Computed values

| Formula | Symmetry | Case | Method | Remark | High-frequency dielectric constant | observed |
|---|---|---|---|---|---|---|
| K2CrO4 | Pnma | - | r2SCAN meta-GGA | - | 2.69 | - |
| X2-YSO | #15 | based on the r2SCAN crystal structure | r2SCAN with independent particles and G0W0's gap | - | 3.02 | electronic permittivity 3.16 (greatest principal value, infrared generalized ellipsometry) |
| Ba3NiTa2O9 (barium nickel tantalate) | #164 | - | HSEsol | - | 4.41 | - |
| normal spinel magnesium aluminate | - | - | r2SCAN0 | - | 2.77 | electronic permittivity 2.96 (square of refractive index) |
| BaTm2ZnO5 | #62 | - | r2SCAN+D3 | - | 4.18 | - |
| wulfenite (PbMoO4) | I41/a | - | B3LYP | - | 4.39 | - |
| α-germanium monosulfide | - | - | HSE06+D3 | D3 may have made this false | 9.98 | electronic permittivity 14.8 (along c) |
| B3 aluminum antimonide | - | - | B3LYP | - | 10.0 | electronic permittivity 10.24 (zincblende, from refractive index) |
| rutile ZnF2 | P42/mnm | on the r2SCAN structure | r2SCAN with independent particles and HSE06's gap | - | 2.25 | - |
| xenotime terbium phosphate | - | - | r2SCAN meta-GGA | - | 3.13 | - |
| Pb5(PO4)3Cl | P63/m | on the r2SCAN+D4 structure | r2SCAN meta-GGA | - | 4.12 | - |
| inverse spinel copper ferrite | #74 | at the r2SCAN+D4 geometry | HSE06 hybrid DFT | on the structure from r²SCAN+D4 | 5.46 | - |
| BaTi4O9 | Pmmn | - | revPBE | - | 5.60 | - |
| Bi2Mo3O12 | P21/c | - | r2SCAN0 | - | 4.38 | - |
| CaC2-type barium peroxide | - | - | PBE0 | - | 3.21 | - |
| NaBrO3 (sodium bromate) | #198 | - | HSEsol | - | 2.58 | - |
| ZrSe3 (zirconium triselenide) | #11 | - | BLYP | it relaxed far from the starting structure | 5.26 | - |
| CaSi2B2O8 | Pnma | - | HSEsol | - | 2.65 | - |
| zinc aluminate spinel | #227 | - | B3LYP | - | 3.13 | - |
| rock-salt AgBr | Fm-3m | - | r2SCAN0 | - | 4.49 | electronic permittivity 4.62 (298 K) |
| B1 lithium chloride | - | - | r2SCANh | - | 2.80 | electronic permittivity 2.78 |
| wurtzite gallium nitride | - | at the r2SCAN+D4 geometry | r2SCAN meta-GGA | - | 5.38 | electronic permittivity 5.35 (hexagonal, 298 K) |
| scheelite strontium tungstate | - | at the r2SCAN+D4 geometry | r2SCAN meta-GGA | - | 3.36 | - |
| ferroelectric lithium niobate | - | - | r2SCAN0 | - | 4.31 | electronic permittivity 4.5 (single crystal, at 1060 nm, square of refractive index at 1.06 um) |
| LiYbW2O8 | P2/c | - | B3LYP | - | 3.88 | - |
| SmAlO3 | Pnma | - | BLYP | - | 4.24 | - |
| brucite magnesium hydroxide | #164 | - | r2SCAN+D3 | - | 2.53 | electronic permittivity 2.5 (brucite, single crystal, along c, square of measured refractive index) |
| stibnite antimony sulfide | - | - | BLYP | it relaxed far from the starting structure | 7.49 | electronic permittivity 9.5 (along c, 320 K, infrared reflectance) |
| zinc blende ZnS | - | based on the r2SCAN crystal structure | r2SCAN with independent particles and HSE06's gap | - | 5.22 | electronic permittivity 5.14 (zincblende) |
| olivine LFP | - | at the r2SCAN+U geometry | r2SCAN+U with independent particles and r2SCAN+U's gap | - | 3.02 | - |
| cubic double perovskite barium yttrium tantalate | - | - | DFT (PBE) | - | 4.60 | - |
| Ba(N3)2 | P21/m | - | B3LYP | - | 2.75 | - |